{"compound": "Sr2FeO3F", "space_group": "P4/nmm", "method": "r2SCAN meta-GGA", "magnetic moment per atom [Bohr magnetons per atom]": 0.00}
{"compound": "TiS2", "system": "sheet", "method": "RPBE", "electron affinity [eV]": 5.64}
{"compound": "Mg3ZnO4", "space_group": "C2/m", "method": "optB88-vdW", "remark": "without LO-TO splitting", "top zone-centre optical mode [cm^-1]": 550}
{"compound": "NaLiSn4As4", "space_group": "P2/m", "method": "DFT (PBE)", "density of electronic states g(E) within roughly 0.2 eV on either side of the Fermi level [states/eV per atom]": 0.327}
{"compound": "TaNbSe5", "space_group": "I4mm", "method": "DFT (PBE)", "density of electronic states g(E) within roughly 0.2 eV on either side of the Fermi level [states/eV per atom]": 0.524}
{"compound": "In2GaAlN4", "space_group": "Pc", "system": "-1.6% biaxial strain in the (001) plane", "method": "mBJ", "calculated electronic band gap [eV]": 2.01}
{"compound": "Li2PtGa", "space_group": "F-43m", "method": "r2SCAN meta-GGA", "bulk modulus B0 [GPa]": 92}
{"compound": "MgZnIn4O8", "space_group": "F-43m", "method": "SCAN", "calculated lowest direct bandgap [eV]": 2.130}
{"compound": "TaNbN2", "space_group": "P-6m2", "method": "RPBE", "density of electronic states g(E) within roughly 0.2 eV on either side of the Fermi level [states/eV per atom]": 0.193, "average band velocity magnitude at EF [10⁵ m/s]": 4.270}
{"compound": "Au2In3Sb", "space_group": "R3m", "system": "+2% biaxial strain in the (0001) plane", "method": "DFT (PBEsol)", "density of electronic states g(E) within roughly 0.2 eV on either side of the Fermi level [states/eV per atom]": 0.380, "average in-plane stress (σxx + σyy)/2 (tensile > 0) [GPa]": 1.478}
{"compound": "ScSbSe2Te", "system": "freestanding sheet, +1% biaxial strain in its plane", "method": "DFT (PBE)", "calculated electronic band gap [eV]": 1.07}
{"compound": "wurtzite HgTe", "space_group": "P63mc", "system": "+0.75% biaxial strain in the (11-20) plane", "method": "DFT-LDA", "length of lattice vector a [Å]": 4.574, "lattice constant c [Å]": 7.537, "density ρ [g/cm^3]": 8.045, "avg. NN distance rNN [Å]": 2.799, "shortest Hg–neighbor distance in the first coordination shell [Å]": 2.799, "distance from mercury to the furthest atom in its first coordination sphere [Å]": 2.809, "expt.": "unstrained HgTe (sphalerite, F-43m): density 8.0855 g/cm³ (298 K, X-ray density)"}
{"compound": "LaCu2In", "space_group": "Fm-3m", "system": "-4.5% uniaxial strain along [111]", "method": "DFT (PBEsol)", "length of lattice vector a [Å]": 6.749, "density ρ [g/cm^3]": 8.250, "avg. NN distance rNN [Å]": 2.762, "shortest In–neighbor distance in the first coordination shell [Å]": 2.722, "distance from indium to the furthest atom in its first coordination sphere [Å]": 2.987, "mean lateral strain ε_lat [%]": 1.613, "expt.": "unstrained LaCu2In (Fm-3m): a = 6.856 Å (diffraction)"}
{"compound": "4H-SiC", "space_group": "P63mc", "system": "-0.8% biaxial strain in the (0001) plane", "method": "GW (G₀W₀@PBE)", "calculated lowest direct bandgap [eV]": 4.254, "expt.": "unstrained SiC (cubic, F-43m): smallest direct gap 6.0 eV (300 K)"}
{"compound": "ZrNiSi2", "space_group": "Pmn2_1", "system": "-0.75% biaxial strain in the (100) plane", "method": "DFT (PBEsol)", "length of lattice vector a [Å]": 3.873, "lattice parameter b [Å]": 5.602, "lattice constant c [Å]": 5.138, "density ρ [g/cm^3]": 6.138, "avg. NN distance rNN [Å]": 2.442, "shortest Zr–neighbor distance in the first coordination shell [Å]": 2.673}
{"compound": "In2GeSiO7", "space_group": "Cm", "method": "GW (G₀W₀@PBE)", "calculated lowest direct bandgap [eV]": 4.432}
{"compound": "h-BN", "space_group": "P63/mmc", "system": "+1% biaxial strain in the (0001) plane", "method": "rev-vdW-DF2", "lowest zone-center optical phonon frequency (negative if imaginary) [cm^-1]": 38.01}
{"compound": "TiSiC2", "space_group": "P3m1", "system": "-1.5% biaxial strain in the (0001) plane", "method": "GW (G₀W₀@PBEsol)", "calculated lowest direct bandgap [eV]": 1.787}
{"compound": "NaCl-type BaO", "system": "at 2 GPa", "method": "PBE+SOC", "electron effective mass m* [m₀]": 0.51, "expt.": "BaO (phase not stated) at ambient pressure: electron mass 0.86 m_e (500 to 700 K, polaron, Hall mobility)"}
{"compound": "TaSe2", "space_group": "P6_3/mmc", "method": "PBE+D3(BJ)", "remark": "without LO-TO splitting", "top zone-centre optical mode [cm^-1]": 264}
{"compound": "PdNiGeSi", "space_group": "Pmn2_1", "system": "-3% biaxial strain in the (001) plane", "method": "DFT (PBEsol)", "density of electronic states g(E) within roughly 0.2 eV on either side of the Fermi level [states/eV per atom]": 0.308, "energy difference ΔE with respect to the unstrained lattice [meV per atom]": 20.02, "average in-plane stress (σxx + σyy)/2 (tensile > 0) [GPa]": -7.558}
{"compound": "Fe3CoPdNi", "space_group": "Amm2", "system": "+0.75% uniaxial strain along [001]", "method": "MACE-MPA-0 (machine-learned potential)", "energy difference ΔE with respect to the unstrained lattice [meV per atom]": 0.163, "σ_uniaxial (tensile > 0) [GPa]": 0.566}
{"compound": "KLiTe", "space_group": "P4/nmm", "system": "+1.5% biaxial strain in the (001) plane", "method": "WC", "remark": "doubtful", "hole effective mass (harmonic mean over directions) [m₀]": 0.623}
{"compound": "ZrSiC2", "space_group": "P3m1", "method": "DFT (PBE)", "lowest zone-center optical phonon frequency (negative if imaginary) [cm^-1]": 18.20}